DFT results

Calculations on diamond cubic Si (Fd-3m) with DFT (PBEsol) yield a Poisson's ratio (Hill) of 0.231, an isotropic aggregate V_P of 8.700 km s⁻¹, a speed of sound (shear waves, polycrystal) of 5.149 km s⁻¹ and a Debye temperature (elastic) of 624.7 K. In experiments on it, the Poisson's ratio is 0.22 (diamond, single crystal), the longitudinal speed of sound is 8.95 km/s (298 K, isotropic average from elastic moduli), the transverse speed of sound is 5.39 km/s (single crystal) and the Debye temperature is 625 K (diamond, mean value). Calculations on tetragonal TiSiC₂ (#115) ((110) biaxial strain, ε = +2%) with PET-OMat-S (machine-learned potential) yield an E_strained − E_unstrained of 5.420 meV per atom and a direction-averaged in-plane stress σ_ip (positive for tension) of 3.440 GPa. Calculations on B2 CuSc (Pm-3m) with DFT (PBEsol) yield a Debye temperature (elastic) of 369.7 K. With DFT (r2SCAN), we obtain for tetragonal TaZr₂TiN₄ (#123) a V/N of 11.1 Å^3/atom. With DFT (PBE), we obtain for rock-salt HfN (Fm-3m) (-3.6% biaxial strain in the (110) plane) a V/N of 11.1 Å^3/atom. As measured, unstrained HfN (Fm-3m) has a volume of 11.53 Å³/atom (diffraction). Calculations on trigonal Ca₃Bi₂ (#164) with PET-OMAD-S (machine-learned potential) yield a lowest zone-centre optic mode frequency (negative when imaginary) of 58.19 cm⁻¹. With DFT (PBEsol), we obtain for Al (Fm-3m) (remark: doubtful) a Hill-averaged shear modulus G_H of 31.02 GPa, a polycrystalline Young's modulus (Hill) of 82.75 GPa, a Poisson's ratio (Hill) of 0.334, an isotropic aggregate V_P of 6.697 km s⁻¹, a speed of sound (shear waves, polycrystal) of 3.346 km s⁻¹ and a Debye temperature (elastic) of 441.9 K. When Al (Fm-3m) is measured, the shear modulus is 26 GPa (bulk), the Young's modulus is 71 GPa (face-centered cubic), the Poisson's ratio is 0.355 (polycrystal, rolled), the longitudinal speed of sound is 6.32 km/s (at 5 MHz), the transverse speed of sound is 3.04 km/s (polycrystal, 295 K) and the Debye temperature is 394 K (fcc). Calculations on WNi (Pm-3m) with DFT (PBEsol) (remark: doubtful: the cell is unstable against strain in DFT) yield a c11 of 142.6 GPa, a c12 of 356.4 GPa and a c44 of 89.53 GPa.